Computed values

* NaAgNb$_{2}$O$_{6}$ [R3]: HSEsol computed band gap 3.27 eV
* AuBi [P3m1]: DFT-LDA computed band gap 0.00 eV
* RuCoSi$_{2}$Sb$_{2}$ [R3m], (0001)-plane biaxial strain: -0.5%: DFT (PBEsol) computed band gap 0.00 eV
* α-lithium nitride: GW (G0W0@PBEsol) computed band gap 1.85 eV; vs expt.: band gap = 2.2 eV (300 K)
* magnesium metasilicate ilmenite, (0001)-plane biaxial strain: -2%: GW (G0W0@PBEsol) computed band gap 8.81 eV; vs expt.: unstrained MgSiO3 (enstatite, Pbca): band gap = 8.8 eV (300 K, normal-incidence specular reflectance)
* Al4TeSeO2 [Fmm2]: DFT-LDA computed band gap 0.00 eV
* ZrSnS$_{3}$Se [P3m1], (0001)-plane biaxial strain: -1.2%: HSE06 hybrid DFT computed band gap 0.99 eV
* Ca$_{2}$SbPO$_{6}$ [Fm$\bar{3}$m]: GLLB-SC computed band gap 3.23 eV
* Sn$_{2}$Bi$_{2}$Te$_{5}$ [R3m]: DFT (PBE) computed band gap 0.00 eV
* cubic perovskite SrNbO$_{3}$, (001)-plane biaxial strain: +0.5%: r2SCAN meta-GGA computed band gap 0.00 eV
* cubic perovskite BaMoO3 [Pm-3m], -2% biaxial strain in the (110) plane: TPSS computed band gap 0.00 eV
* HfZrSnSe6 [P3m1], +2% biaxial strain in the (0001) plane: PBE+D3(BJ) computed band gap 0.20 eV
* CdZnSe2 [P-4m2]: HSE06@PBE computed band gap 1.56 eV; vs expt.: CdZnSe2 (alloy, F-43m): band gap = 2.1 eV (experimental value quoted from Adachi's 2009 compilation)
* anhydrite (calcium sulfate): r2SCAN+rVV10 computed band gap 6.79 eV
* zinc-blende CdS [F-43m], +1.5% uniaxial strain along [111]: DFT (PBE) computed band gap 1.00 eV; vs expt.: unstrained CdS (sphalerite, F-43m): band gap = 2.4 eV
* AlB$_{2}$P$_{2}$Sb [P3m1]: B3LYP computed band gap 1.79 eV